Q: What does DFT (PBEsol) give for W<sub>2</sub>MoGe<sub>3</sub>Si<sub>3</sub> (space group Cm, monoclinic) (+0.75% uniaxial deformation along [001])?
A: The density of states within about 0.2 eV of the Fermi level is 0.152 states/eV per atom, the energy relative to the unstrained cell is 1.027 meV/atom and the uniaxial stress, positive in tension is 3.135 GPa.

Task: estimate the DFT (PBE) result for Cr<sub>3</sub>NbN<sub>4</sub> (space group P4/mmm, tetragonal) (in the unit cell of Ti<sub>3</sub>NbN<sub>4</sub>).
Answer: mean distance from the Cr site to its 6 nearest neighbours 2.142 Å

Task: estimate the DFT (PBEsol) result for AlP (space group P6<sub>3</sub>mc, hexagonal) (in the unit cell of AlAs).
Answer: shear modulus (Hill average) 42.90 GPa, Young's modulus (Hill average) 100.9 GPa, elastic constant C11 114.2 GPa, elastic constant C12 25.91 GPa and elastic constant C13 15.28 GPa

Task: estimate the rev-vdW-DF2 result for ordered GeS<sub>0.5</sub>Se<sub>0.5</sub> (space group P2<sub>1</sub>/m, monoclinic) (+3.6% isotropic strain within the (001) plane) (remark: doubtful).
Answer: hole mass (harmonic mean over directions) 0.585 m_e

Q: What does DFT (PBEsol) give for ThNi<sub>2</sub>H<sub>2</sub> (space group P6/mmm, hexagonal)?
A: The density of states within about 0.2 eV of the Fermi level is 0.540 states/eV per atom.

Task: estimate the DFT-LDA result for GaAl<sub>2</sub>N<sub>3</sub> (space group P3m1, trigonal).
Answer: computed band gap 3.12 eV
Experiment gives GaAl2N3 (alloy, P63mc) a band gap of 4.87 eV (film, optical transmittance and reflectance).

Q: What does PBE+U give for Li<sub>2</sub>Cu<sub>3</sub>MnF<sub>8</sub> (space group R-3m, rhombohedral)?
A: The magnetic moment is 0.43 μB per atom.

Task: estimate the PBE+D3(BJ) result for Sb<sub>2</sub>Te<sub>3</sub> (space group R-3m, rhombohedral) (+1.5% isotropic strain within the (0001) plane).
Answer: lowest optical phonon at the zone centre (negative if imaginary) 52.01 cm⁻¹